DFT results

Measurements on SnMnCo2 (Fm-3m) find a formation enthalpy of -0.162 eV per atom (give or take 0.029, at 298 K, by direct synthesis calorimetry). Within DFT (PBEsol), Heusler SnMnCo₂ is found to have an energy of formation of -0.08 eV per atom.

When Nb2C (β) is measured, the formation enthalpy is -195 kJ/mol, or -0.67359 eV/atom (298.15 K). Within PET-OMat (a learned potential that was trained on PBE), at its own relaxed structure and not DFT's, Nb2C (space group Pnma) is found to have an energy of formation of -0.47 eV per atom.

As measured, Na2O2 (P-62m) has a formation enthalpy of -119.2 kcal/mol (298 K). hexagonal Na₂O₂ (space group P6̄2m) was studied in revPBE, where its energy of formation equals -0.95 eV per atom.

When Al3Zr (I4/mmm) is measured, the formation enthalpy is -206 kJ/mol (at 298 K, by solution calorimetry). tetragonal Al₃Zr was studied in HSE06+D3, where its energy of formation equals -0.58 eV per atom.

Experimentally, LaN (Fm-3m) has a formation enthalpy of -303.34 kJ/mol (rock-salt, 298 K). rock-salt LaN (space group Fm3̄m) was studied in revTPSS, where its energy of formation equals -1.35 eV per atom.

When ZrSi (Pnma) is measured, the formation enthalpy is -35.3 kcal/mol, or -0.765 eV/atom (B27, 298 K). Within revPBE+D3, α-ZrSi (space group Pnma) is found to have an energy of formation of -1.10 eV per atom.

In experiments on Ni3TeO6 (R3), the formation enthalpy is -1265 kJ/mol (powder, 298 K, transpiration vapour pressure). Within BEEF-vdW, rhombohedral Ni₃TeO₆ (space group R3) is found to have an energy of formation of -0.82 eV per atom.

Within optB86b-vdW, monoclinic AsSeI (space group P2₁/c) (remark: it relaxed far from the starting structure) is found to have an energy of formation of -0.17 eV per atom.

In the lab, GdAs (Fm-3m) shows a formation enthalpy of -74.4 kcal/mol (NaCl structure). Within BEEF-vdW, GdAs (space group Fm-3m) is found to have an energy of formation of -1.51 eV per atom.

C15 Al₂Lu was studied in revPBE, where its energy of formation equals -0.47 eV per atom.

Nb5Ge3 (space group I4/mcm) was studied in RPBE, where its energy of formation equals -0.47 eV per atom.

gillespite (FeBaSi₄O₁₀) was studied in HSEsol, where its energy of formation equals -2.89 eV per atom.

Measurements on MnSi (P213) find a formation enthalpy of -60.2 kJ/mol. Within vdW-DF3-opt2, B20 MnSi (space group P213) is found to have an energy of formation of -0.47 eV per atom.

Y2C electride (space group R-3m) was studied in DFT (r2SCAN), where its energy of formation equals -0.42 eV per atom.

Ba4B11O20F (space group Cmc21) was studied in optB86b-vdW, where its energy of formation equals -2.83 eV per atom.

Within r2SCANh, CsB3O5 (space group P212121) is found to have an energy of formation of -2.61 eV per atom.

Experiment gives YMg (Pm-3m) a formation enthalpy of -25.2 kJ/mol (powder). Within MS2, B2 YMg (space group Pm-3m) is found to have an energy of formation of -0.13 eV per atom.

Experimentally, CrOCl (Pmmn) has a formation enthalpy of -566.47 kJ/mol (298 K). Within r2SCANh, CrOCl (space group Pmmn) is found to have an energy of formation of -2.09 eV per atom.

cubic EuB₆ (space group Pm3̄m) was studied in RPBE, where its energy of formation equals -0.47 eV per atom.

orthorhombic VAgK₂S₄ (space group Fddd) was studied in optB88-vdW, where its energy of formation equals -1.06 eV per atom.

Experimentally, K2SO4 (Pnma) has a formation enthalpy of -1438 kJ/mol. K2SO4 (space group Pnma) was studied in DFT (r2SCAN), where its energy of formation equals -2.05 eV per atom.

Within DFT (r2SCAN), half-Heusler HfPdSn (space group F-43m) is found to have an energy of formation of -0.78 eV per atom.

In the lab, RhAl (Pm-3m) shows a formation enthalpy of -212.7 kJ/mol, or -1.102 eV/atom (powder, direct synthesis calorimetry). Within PBE0, B2 RhAl (space group Pm-3m) is found to have an energy of formation of -1.41 eV per atom.

C14 Cr₂Ti (space group P6₃/mmc) was studied in SCAN, where its energy of formation equals 0.09 eV per atom.